Simulation summary

orthorhombic As₂FeLi₄ (Immm) by HSE06 hybrid DFT → calculated VBM–CBM gap 0.0 eV
trigonal AgIn₂NiPd₂ (P3m1) by HSEsol → density of states N(E) averaged over approximately EF ± 0.2 eV 0.322 states/eV per atom
monoclinic Ge₇PbSeTe₇ (Cm), uniaxial [100] strain of -3% by DFT (PBEsol) → hole effective mass mh* harmonically averaged over directions 0.139 m0, elastic strain energy 0.663 meV/atom, σ (uniaxial, tension positive) -0.321 GPa
hexagonal TaN (tantalum nitride) (P6₃/mmc) by DFT (PBEsol) → mean atomic volume 10 Å^3/atom [expt.: volume 9.89 Å³/atom (diffraction)]